Calculated properties

r2SCAN0 gives alpha-zirconium a shear modulus (isotropic average) of 57.4 GPa, a Young's modulus of a randomly oriented polycrystal of 144 GPa, an orientation-averaged Poisson's ratio of 0.259, an elastic constant C11 of 179 GPa, an elastic constant C12 of 62.9 GPa and an elastic constant C13 of 61.1 GPa. When it is measured, the shear modulus is 36 GPa (polycrystal, 298 K, arc-melted sponge Zr, dynamic), the Young's modulus is 95 GPa (298 K, commercial purity), the Poisson's ratio is 0.33 (298 K, crystal bar), the C11 is 144 GPa (hexagonal, single crystal, 298 K), the C12 is 72.8 GPa (single crystal, ultrasonic) and the C13 is 65.3 GPa (single crystal, ultrasonic).